1. rhombohedral Mo₂As₂O (R-3m), +3% strain along the [0001] axis, no transverse cell relaxation: r2SCAN calculated energy gap 0.00 eV
2. rhombohedral Al₂BiScO₆ (R3), under uniaxial strain of +1.6% in the [0001] direction: MACE-MPA-0 (machine-learned potential) E_strained − E_unstrained 1.629 meV atom⁻¹, uniaxial normal stress (compression negative) 3.023 GPa
3. HSnPO3, sheet, +2.25% uniaxial strain in its plane, at right angles to a shortest lattice vector, other dimensions held: r2SCAN calculated energy gap 4.64 eV
4. Nb2CAs MAX phase (P63/mmc): r2SCAN mean atomic volume 14.4 Å3/atom
5. tetragonal Ni₅Pt₆Mn (P4/mmm), biaxial ε_∥ = +2%, (001) plane: PBE (remark: doubtful) E_strained − E_unstrained 6.483 meV atom⁻¹
6. tetragonal CuAl (P4/mmm): PET-OMat-S (machine-learned potential) (remark: without LO-TO splitting) maximum zone-center phonon frequency (no LO-TO splitting) 256 cm⁻¹
7. monoclinic La₂SO₆ (C2/c), biaxial ε_∥ = +0.8%, (010) plane: PBE length of lattice vector a 14.59 Å, unit cell dimension b 4.282 Å, cell length c 8.515 Å, ρ_calc 5.306 g/cm³, average nearest-neighbor distance 1.888 Å, shortest O–X distance (X in the first shell) 1.486 Å [expt.: La2SO6 (C2/c): a = 14.362, b = 4.288, c = 8.391 Å (single crystal, single-crystal diffraction, on the paper's own axes); unstrained La2SO6 (C2/c): density 5.58 g/cm³ (X-ray density)]
8. monoclinic Ti₃ZrSi₃Ge (Pm): PET-OMAD-S (machine-learned potential) isotropic shear modulus μ (Hill approximation) 87.75 GPa, Young's modulus (Voigt–Reuss–Hill average) 217.2 GPa
9. cubic FePd (Pm-3m): SevenNet-l3i5 (machine-learned potential) (remark: not the ground state) formation energy from the elements 0.00 eV per atom
10. orthorhombic Cr₂Pb₃O₇ (Cmc2₁): PBE+U mean atomic volume 14.4 Å3/atom
11. Ag2CuAl (I-4m2): EAM (force field) lowest zone-centre optic mode frequency (negative when imaginary) 127.7 cm⁻¹
12. tetragonal InCuAg₂ (P4/mmm): MACE-MPA-0 (machine-learned potential) (remark: without LO-TO splitting) maximum zone-center phonon frequency (no LO-TO splitting) 152 cm⁻¹
13. trigonal AgSbSeTe (P3m1): SevenNet-l3i5 (machine-learned potential) formation energy from the elements -0.11 eV per atom
14. Sn2GeSi (P-4m2), at 6 GPa: PBE calculated energy gap 0.25 eV
15. trigonal PtSnS₄ (P-3m1): PBE+D3(BJ) calculated energy gap 0.59 eV
16. In3Al3N4As2 (P3m1), -0.75% biaxial strain in the (0001) plane: PBEsol density of states within about 0.4 eV of the Fermi energy 0.077 states/eV per atom, E_strained − E_unstrained 1.159 meV atom⁻¹, mean biaxial stress (tension positive) -1.447 GPa
17. 2H-CuScO₂, biaxial ε_∥ = +2.4%, (10-10) plane: r2SCAN lowest zone-centre optic mode frequency (negative when imaginary) 64.85 cm⁻¹
18. orthorhombic NbBiO₄ (Cmmm), external pressure of 16 GPa: PBEsol+SOC mean atomic volume 12.9 Å3/atom [expt.: NbBiO4 (P-1) at ambient pressure: volume 13.55 Å³/atom (diffraction)]
19. marcasite FeS₂, biaxial ε_∥ = -1.5%, (001) plane: PBE distance from S to its farthest first-shell neighbor 2.236 Å, strain perpendicular to the (001) plane 0.778 %
20. tetragonal MoW₃O₁₂ (P4), biaxial ε_∥ = +1%, (001) plane: PET-OMAD-S (machine-learned potential) mean atomic volume 13.8 Å3/atom
21. rhombohedral Co₃Fe₃Si₂ (R3m), biaxial ε_∥ = +0.5%, (0001) plane: BLYP density of states within about 0.2 eV of the Fermi energy 0.494 states/eV per atom, spin polarization around the Fermi energy -14.68 %, max. atomic spin moment m_s 2.728 μ_B
22. Na2Mn3VO8 (R-3m), at 8 GPa: WC density of states within about 0.4 eV of the Fermi energy 0.466 states/eV per atom, spin polarization around the Fermi energy 6.14 %, max. atomic spin moment m_s 2.335 μ_B
23. Sn₂TiS₆, free-standing 2D crystal: PET-OMAD-S (machine-learned potential) formation energy from the elements -0.69 eV per atom
24. monoclinic LiBSe₂ (Cm): PBEsol shortest Li–X distance (X in the first shell) 2.503 Å, distance from Li to its farthest first-shell neighbor 2.589 Å